Simulation summary

Within DFT-r2SCAN, SrMg2Pt2 [I4/mmm] is found to have a density of 8.10 g/cm³, an energy above competing phases of -9 meV/atom, a cohesive energy of 4.17 eV/atom and a states at Fermi level of 0.36 per eV per atom.

W2N3 [P63/mmc] was studied in DFT-r2SCAN, where its formation energy equals -0.2 eV per atom.

Within DFT-r2SCAN, TaRuTe4 [C2/m] is found to have a volume of 28 Å³ per atom.

Within DFT-r2SCAN, the (101) surface of MgB12C2 [Imma] is found to have an ionization potential of 3.7 eV.

Vac_Se in ordered Mg0.4Cd0.2Zn0.4Se [Imm2] was studied in the study of a defect in DD-RSH-CAM (with r²SCAN+rVV10's lattice and size correction), where its defect's acceptor level by DD-RSH-CAM, above the valence-band top equals 3.15 eV, its defect's deepest level by DD-RSH-CAM, from the nearer band edge equals 1.56 eV and its anion vacancy's donor level below the conduction-band bottom, by DD-RSH-CAM equals 1.56 eV.

Within DFT-HSE06, ordered BaMg0.5Hg0.5PF [P-4m2] is found to have a calculated band gap of 1.7 eV.

HfAl2P2Se2 [P-3m1] was studied in DFT-HSE06, where its calculated band gap equals 0.0 eV.

Ca3Y2Si3O12 [I41/acd] was studied in DFT-HSE06, where its calculated least direct gap equals 4.99 eV.

Within DFT-r2SCAN, Pd15Se2 [Pmmm] (remark: the magnetic order is undecided) is found to have a largest atomic moment of 0.44 μB, a magnetisation of 0.14 T, a size of the spin polarisation at Fermi level of 47 % and a lead of parallel spins over the best other order of 0.0 meV per magnetic atom.

Within DFT-r2SCAN, CuPb2Bi2 [P4bm] is found to have a net magnetic moment of 0.0 μB per atom.

Ni3Pt7B(0001) [P3m1] was studied in DFT-r2SCAN, where its adsorption energy of H2O by r2SCAN equals -0.27 eV, its adsorption energy of NH3 by r2SCAN equals -0.57 eV and its adsorption energy of H2O less that of NH3 by r2SCAN equals 0.30 eV.

Ti4Ge2N3 [P63/mmc] was studied in a learned potential, on a structure that the potential relaxed and DFT didn't, where its volume by a learned potential, on a structure that it relaxed and DFT didn't equals 11.81 Å³ per atom, its formation energy by a learned potential, on a structure that it relaxed and DFT didn't equals -1.294 eV per atom and its energy above rivals by a learned potential, on a structure that it relaxed and DFT didn't equals 47 meV per atom.

Within r²SCAN+rVV10, Rb2AgVSe4 [Fddd] is found to have a volume of 30 Å³ per atom. When Rb2AgVSe4 (Fddd) is measured, the volume is 30.71 Å³/atom (diffraction).

Within r²SCAN+U+rVV10, KNiVS4(001) [P42/mnm] (NSP calculation) (remark: may be polar) is found to have a surface energy of 0.6 J/m².

Within DFT-r2SCAN, antifluorite lithia is found to have an electronic permittivity behind the polarons of 2.74, a static permittivity behind the polarons of 7.0 and a mean energy of the longitudinal polar phonons of 91 meV.

Within DFT-r2SCAN, HfTaB3(131) [Cmcm] is found to have a surface energy of 3.1 J/m².

RbSi2O3(AsO4) [P42/m] was studied in r²SCAN+rVV10, where its net magnetic moment equals 0.0 μB per atom.

CaYO2 [R-3m] was studied in DFT-r2SCAN, where its density equals 4.87 g/cm³, its energy above competing phases equals 132 meV/atom, its cohesive energy equals 6.06 eV/atom and its states at Fermi level equals 0.27 per eV per atom.

Within r²SCAN+U+rVV10, MgV2F12 [P-3] is found to have a density of 3.28 g/cm³ and an energy above competing phases of -24 meV/atom.

Co2CuIn7 [I4/mmm] was studied in r²SCAN+rVV10, where its density equals 8.30 g/cm³, its energy above competing phases equals 34 meV/atom, its cohesive energy equals 3.26 eV/atom and its states at Fermi level equals 0.32 per eV per atom.

Within r²SCAN+rVV10, BiZn6IO12(11-20) [R-3] is found to have a semilocal electron affinity of 5.62 eV and a semilocal ionisation energy of 6.82 eV.

LaMgCo4(100) [F-43m] was studied in DFT-r2SCAN, where its work function equals 3.5 eV.

Within DFT-PBEsol, ZnS [P6422] is found to have a volume of 17 Å³ per atom. In the lab, ZnS (10-layer polytype, P63mc) shows a volume of 19.76 Å³/atom (diffraction).

Within DFT-r2SCAN, the (10-10) surface of LiSrAlF6 [P-31c] is found to have a surface energy of 0.6 J/m².

Ag2(BF4)F2 [Pmc21] was studied in DFT-r2SCAN, where its shear modulus equals 9 GPa and its Young's modulus equals 24 GPa.

Within r²SCAN+rVV10, In2Se3 (diindium triselenide) [I41/amd] is found to have a density of 5.68 g/cm³, an energy above competing phases of -24 meV/atom and a cohesive energy of 3.34 eV/atom. Measurements on In2Se3 (orthorhombic) find a density of 5.67 g/cm³. Measurements on In2Se3 (phase not stated) find a cohesive energy of 3.05 eV per atom (heats of formation).

Within r²SCAN+rVV10, the (107) surface of NbAs [I41md] is found to have a surface energy of 2.3 J/m².

GaVO4 (gallium orthovanadate) [C2/m] was studied in DFT-r2SCAN, where its mean surface energy of the equilibrium shape equals 0.52 J/m², its share of the equilibrium shape on its main form of face equals 46 %, its flatness of the equilibrium shape equals 1.77, its elongation of the equilibrium shape equals 1.3, its sphericity of the equilibrium shape equals 0.82 and its formation energy of a 5 nm particle equals -2.252 eV per atom.

YUO4 [R-3m] was studied in DFT-r2SCAN, where its net magnetic moment equals 0.0 μB per atom.

Within DFT-r2SCAN, GdMg11Si12O35N [Pm] is found to have a calculated band gap of 4.3 eV.

CsAlAs2S5(11-1) [P1] was studied in DFT-r2SCAN, where its surface energy equals 0.3 J/m².

Within DFT-HSE06, Ba2B4Se13 [P21/c] is found to have a calculated band gap of 2.3 eV.